Computed values

MgZnCdO3 (Cm)
functional: PBE
mean electron effective mass: 0.17 electron masses

MnS (R-3m), neutral S vacancy, 28-atom cell, S-rich
functional: PBEsol
formation energy: 3.02 eV

Pt3SSe5 (No. 8), two-dimensional structure, thickness of 2 layers
functional: PBE+D3(BJ)
remark: doubtful
electron affinity: 4.44 eV

ordered KBr0.5I0.5(110) slab (No. 123), 8.9 Å thick film
functional: PET-OMAD-S+D3(BJ) (machine-learned potential)
surface energy: 0.32 J/m²

Ga2AsBi(11-20) slab (No. 160), 6.3 Å thick film
functional: LDA
mean distance to the nearest neighbour: 2.502 Å
distance between the film's outermost nuclei: 4.974 Å
shortest distance between two atoms: 2.416 Å

ordered Mg0.5Zn0.5O (No. 166)
functional: rSCAN
theoretical smallest direct gap: 3.407 eV
experimental value: Mg0.5Zn0.5O (alloy, P63mc): band gap = 4.5 eV (film)

ordered AlP0.5Sb0.5(11-20) slab (No. 160), 12.4 Å thick film
functional: PBE
ionization potential: 4.87 eV

SnSi2Ge3 (No. 156), neutral germanium antisite on the tin site, 24-atom supercell
functional: rSCAN
remark: doubtful
density of states within about 0.4 eV of the Fermi level: 0.028 states/eV per atom

Mg3CdSnSiO8 (No. 160)
functional: PBEsol
density: 4.927 g/cm³
mean distance to the nearest neighbour: 1.890 Å
lattice constant a: 6.063 Å
lattice constant c: 14.62 Å
mean distance from Mg to its 6 nearest neighbours: 2.125 Å
mean distance from Cd to its 6 nearest neighbours: 2.232 Å

WSSe (No. 160), two-dimensional structure, thickness 1 layer
functional: LDA
remark: doubtful
ionization potential: 5.33 eV

Sc2GaN3 (No. 164), gallium-site silicon, 1 in every 4 substituted
functional: SevenNet-0+D3(BJ) (machine-learned potential)
substitution energy: -0.65 eV

WTiMo2S8 (No. 187), neutral hydrogen at an interstitial site, 36-atom supercell
functional: optB88-vdW
density of states within about 0.4 eV of the Fermi level: 0.300 states/eV per atom

ordered Cs0.5Rb0.5 (No. 11)
functional: PBEsol
volume: 96.5 Å³ per atom

ordered MgS0.25Se0.75 (No. 6), neutral missing sulfur atom, 32-atom supercell, referenced to the pure elements
functional: LDA
remark: doubtful: it includes the strain energy of another functional's geometry
formation energy: 4.29 eV

TiMoN2 (No. 187)
functional: PET-OMAD-S (machine-learned potential)
bulk modulus: 296 GPa

CuPt-ordered In0.5Ga0.5Sb(11-20) slab, 4.5 Å thick film
functional: PBEsol
ionization potential: 4.86 eV